HSE run on Ca₂Mo₂O₁₂Rb₃V in C2 finished: lattice contribution to the thermal conductivity at 300 K, maximum over all directions (Boltzmann transport, HSE06) = 0.96 W m⁻¹ K⁻¹
r²SCAN run on O₂Si₃Y in P3̄m1 finished: heat of formation = -2.0 eV per atom
r2SCAN+rVV10 run on Y3Sn2SbTe8 in C2/m finished: static dielectric constant = 40
r2SCAN with independent particles and HSE06's gap run on CrMnNbO₆ in P312, gap: HSE06, wavelength: 193, thickness: 500 finished: difference in optical absorption threshold between polarizations = 0.00 eV, optical absorption coefficient α at 193 nm = 119.79 per μm, theoretical maximum solar cell efficiency for a film 500 nm thick = 9.1 %, high-frequency dielectric constant ε∞ in the independent-particle approximation = 6.98
DD-RSH-CAM run on CaTiO₃ (calcium titanate) in R3c finished: theoretical bandgap energy = 5.5 eV; vs experiment: CaTiO3 (Pnma): band gap = 3.4 eV (single crystal)
GGA-PBEsol run on Ti4Be5Si3 in P2/m finished: resistivity of a square wire of width 8 nm at 300 K = 31.0 μΩ·cm
r²SCAN run on Ge₂LaNi₅ in Immm finished: bulk modulus = 143 GPa
r2SCAN+rVV10 run on Br₅Sn₂Tl in P2₁/c finished: net magnetic moment μ = 0.0 μ_B/atom
r²SCAN run on As₅B₃Mo in P3m1 finished: volume per atom = 15 A^3/atom
HSE run on As2SeS2 in P21/c finished: theoretical smallest valence-to-conduction band separation at the same k-point = 1.92 eV
the Boltzmann equation for a metal (on r2SCAN's electron-phonon coupling, with PBEsol's spin-orbit correction) run on AuCu₃Sc₈Tc₄ in Pm3̄m, spin-orbit: if heavy finished: ρph(300 K) from r2SCAN with any SOC correction = 26.71 μΩ·cm, phonon-limited resistivity at 300 K along the most conductive direction (r2SCAN, with any spin-orbit correction) = 26.71 μΩ·cm, ratio of worst-direction to best-direction resistivity in r2SCAN, after any SOC correction = 1.00, electronic mean free path ℓ at T = 300 K from r²SCAN, with any spin–orbit coupling correction included = 12.5 nm, electron mean free time in the Drude model at 300 K = 43.6 fs, ρ(300 K) for 8 nm × 8 nm wire (r2SCAN, SOC-corrected where applicable) = 50.0 μΩ·cm
HSE run on TbNbO₄ (terbium niobate) in I4₁/amd (remark: 4f levels left out) finished: theoretical smallest valence-to-conduction band separation at the same k-point = 5.70 eV
r²SCAN run on PdPt₂Ta (112) in I4/mmm finished: E_vac − EF = 5.1 eV
r²SCAN run on Ti₂WZn in Fm3̄m finished: mass density = 9.21 g/cm3, decomposition energy ΔEd (compound minus competing phases) = 81 meV/atom, cohesive energy of the solid = 4.78 eV per atom, N(EF) = 0.94 per eV per atom
r2SCAN+rVV10 run on GePbSeTe in Pmn2₁ finished: heat of formation = -0.3 eV per atom
r²SCAN run on O₁₂ThV₄ in Pbcn finished: rigidity modulus = 20 GPa, E-modulus = 46 GPa
r2SCANh run on Zn₃As₂ (zinc arsenide) in Cmcm finished: theoretical smallest valence-to-conduction band separation at the same k-point = 1.11 eV, mass density = 5.74 g/cm3, decomposition energy ΔEd (compound minus competing phases) = 50 meV/atom; vs experiment: Zn3As2 (I41/acd): band gap = 1.0 eV; Zn3As2 (phase not stated): density = 5.528 g/cm³ (298 K)
r2SCAN+U run on LiCr(SeO3)2 in P3 (remark: the magnetic order is undecided) finished: net magnetic moment μ = 0.1 μ_B/atom
r²SCAN run on ThAu2 in P6/mmm finished: volume per atom = 23 A^3/atom; vs experiment: volume = 22.25 Å³/atom (diffraction)
r²SCAN run on NPbZn₂ (101̄6) in P6₃/mmc finished: surface formation energy = 0.5 J m-2
r2SCAN+rVV10 run on BaCu₃LaSb₄Th in P1 finished: net magnetic moment μ = 0.0 μ_B/atom
HSE run on CuCd2GaS4 in Cm finished: HSE06 Fermi surface complexity factor for electrons = 0.9, HSE06 electron effective mass along the lightest direction = 0.17 m_0, HSE06 conduction-band effective mass in the heavy-mass direction = 0.25 m_0, smallest HSE06-calculated vertical energy difference between the electron band and the next band near the CB edge = 1.38 eV, assured electron complexity factor (HSE06) = 0.9, assured HSE06 electron DOS effective mass = 0.19 m_0
r²SCAN run on HoS₈Tm₆ in Fm3̄m finished: volume per atom = 21 A^3/atom
r2SCAN, from the optical spectrum run on Li₄NbO₄ in I4/m finished: plasma frequency ωp of the free electrons = 3.18 eV